Simulation summary

| compound | space group | case | method | result | observed |
|---|---|---|---|---|---|
| LiGe<sub>2</sub>SbTe<sub>4</sub> | Cmmm, orthorhombic | - | HSE | calculated min. direct gap 0.48 eV | - |
| NaPo | P6<sub>3</sub>/mmc, hexagonal | - | r2SCAN+rVV10 | E<sub>compound</sub> − E<sub>competing</sub> phases 43 meV/atom; DOS at E<sub>F</sub> 0.46 per eV per atom | - |
| CsAlTiO4 | I-4 | - | r2SCAN+rVV10 | frequency of the highest optical mode at q = 0 neglecting LO–TO splitting 980 cm⁻¹; position of the strongest Raman peak between 120 and 400 cm⁻¹ 300 cm⁻¹; differential Raman cross-section per unit volume of the most intense peak between 120 and 400 cm⁻¹ 34.1 10⁻⁹ per cm and steradian; total Raman efficiency S<sub>tot</sub> in the 120–400 cm⁻¹ window without LO lines 70.6 10⁻⁹ per cm and steradian; integrated intensity of the strongest Raman peak between 120 and 400 cm⁻¹ relative to the whole spectrum 25 % | - |
| cesium rhodium phosphide (CsRh<sub>2</sub>P<sub>2</sub>) | I4/mmm, tetragonal | - | r²SCAN | r2SCAN square-wire resistivity ρ (w = 8 nm, T = 300 K) 27.6 μΩ cm | - |
| (NH<sub>4</sub>)<sub>3</sub>Ga<sub>2</sub>(PO<sub>4</sub>)<sub>3</sub> | C2/c, monoclinic | - | HSE | calculated electronic band gap 6.2 eV | - |
| TlBiF4 | Immm | - | r2SCAN+rVV10 | average volume per atom 16 Å^3/atom | - |
| YGa<sub>3</sub> intermetallic | Pm-3m, cubic | - | r²SCAN | formation energy per atom -0.5 eV per atom | - |
| rhodium zinc hydride (RhZnH) | P4/mmm, tetragonal | - | r²SCAN | formation energy per atom -0.2 eV per atom | - |
| L-SbOF | - | - | r2SCAN+rVV10 | frequency of the highest optical mode at q = 0 neglecting LO–TO splitting 619 cm⁻¹; position of the strongest Raman peak between 120 and 400 cm⁻¹ 246 cm⁻¹; differential Raman cross-section per unit volume of the most intense peak between 120 and 400 cm⁻¹ 317.8 10⁻⁹ per cm and steradian; total Raman efficiency S<sub>tot</sub> in the 120–400 cm⁻¹ window without LO lines 577.8 10⁻⁹ per cm and steradian; integrated intensity of the strongest Raman peak between 120 and 400 cm⁻¹ relative to the whole spectrum 27 % | - |
| TiRuRhIn intermetallic | P4/mmm, tetragonal | - | r²SCAN | total magnetic moment per atom 0.0 μB/atom | - |
| sinhalite (MgAlBO<sub>4</sub>) | - | - | HSE | calculated min. direct gap 8.41 eV; crystal density 3.46 g/cc; E<sub>compound</sub> − E<sub>competing</sub> phases -14 meV/atom | density 3.48 g/cm³ (sinhalite, specific gravity) |
| rubidium sodium tin phosphide (RbNaSn<sub>2</sub>P<sub>2</sub>) | P-6m2, hexagonal | gap: HSE06, wavelength: 589, thickness: 500 | an independent-particle absorption spectrum (r2SCAN, shifted to HSE06's gap) | calculated energy of the absorption threshold above the fundamental gap 0.14 eV; spread in the absorption edge across light polarizations 0.85 eV; absorption coefficient at 589 nm 8.35 per μm; maximum theoretical power conversion efficiency (PCE) of a solar absorber layer 500 nm thick 26.4 %; n(589 nm) 3.50; birefringence (λ = 589 nm) 1.298 | - |
| NaBiS2 | P4/nmm | - | r2SCAN+rVV10 | electron band mass 0.19 m0 | - |
| InOI | Cmcm, orthorhombic | - | HSE06 with spin-orbit coupling | difference between the direct and fundamental band gaps (HSE06+SOC) 0.16 eV; E<sub>g</sub>(HSE06) − E<sub>g</sub>(HSE06+SOC) 0.07 eV | - |
| ZrGeTe | P4/nmm, tetragonal | - | rev-vdW-DF2 | average volume per atom 22 Å^3/atom | volume 21.42 Å³/atom (diffraction) |
| technetium ruthenium silicide (TcRu<sub>2</sub>Si<sub>2</sub>) | I4mm, tetragonal | - | anisotropic Eliashberg theory in r2SCAN | superconducting transition temperature from anisotropic Eliashberg theory with the r2SCAN functional 6.0 K | - |
| Sb<sub>2</sub>BrClF<sub>4</sub> | Pm, monoclinic | - | HSE06 with spin-orbit coupling | fraction of the CBM spin texture along a single axis (HSE06) 91 %; spin splitting at the bottom of the conduction band with the HSE06 hybrid functional 57 meV; bandgap calculated using HSE06 with SOC 4.84 eV; spin splitting at the top of the valence band with the HSE06 hybrid functional 79 meV; HSE06 Rashba coefficient α<sub>R</sub> at the CBM 0.59 eV Å; HSE06-calculated overall uniaxial share of spin polarisation at the conduction band edge 91 % | - |
| NaNbTe2 | R3m | gap: G0W0, wavelength: 1064, thickness: 500 | r2SCAN with independent particles and G0W0's gap, at long wavelengths | independent-particle refractive index in the long-wavelength limit 3.67; long-wavelength birefringence in the independent-particle approximation 0.893 | - |
| 4H(b)-TaSe<sub>2</sub> | - | - | GGA-PBEsol | total magnetic moment per atom 0.0 μB/atom | - |
| titanium iridium phosphide (TiIrP) | F-43m, cubic | - | r2SCAN+rVV10 | formation energy per atom -1.0 eV per atom | - |
| Ti<sub>2</sub>BC | P-3m1, trigonal | - | PBEsol, Reuss's bound at 300 K | bulk modulus in the Reuss approximation at room temperature calculated with the PBEsol functional 182 GPa | - |
| AlVO4 | P3121 | - | r²SCAN | high-frequency dielectric constant 2.92; lowest optical phonon frequency ω<sub>opt</sub>(Γ) 29 cm⁻¹; highest Γ-point phonon frequency including LO–TO splitting 1052 cm⁻¹ | - |
| TlGeI2Cl | Pc | - | r2SCAN+rVV10 | formation energy per atom -0.7 eV per atom | - |
| Sr<sub>2</sub>ScO<sub>3</sub>Cl | P4/nmm, tetragonal | - | r2SCAN+rVV10 | conduction-band density of states effective mass 0.76 m0; m*<sub>e</sub> along the lightest axis 0.44 m0; electron effective mass in the heaviest direction 2.13 m0; CB to CB+1 separation ΔE at the CBM k-point 0.04 eV; hole density-of-states effective mass 3.67 m0; minimum eigenvalue of the hole effective-mass tensor 1.17 m0 | - |